Computed values

At the rev-vdW-DF2 level, Y5Pb3 [P63/mcm] shows a formation energy of -0.6 eV per atom. Measurements on Y5Pb3 (P63/mcm) find a formation enthalpy of -535.2 kJ/mol (direct isoperibol calorimetry).
According to vdW-DF3-opt2, B2 IrY has a formation energy of -0.8 eV per atom. In the lab, it shows a formation enthalpy of -132 kJ/mol (powder, direct synthesis calorimetry at 1473 K).
At the PET-OMat (a learned potential that was trained on PBE), at its own relaxed structure and not DFT's level, Au2V [Cmcm] (remark: in space group I4/mmm) shows a formation energy of 0.0 eV per atom.
According to MS2, beta-pyrochlore CsO6Os2 has a formation energy of -1.2 eV per atom.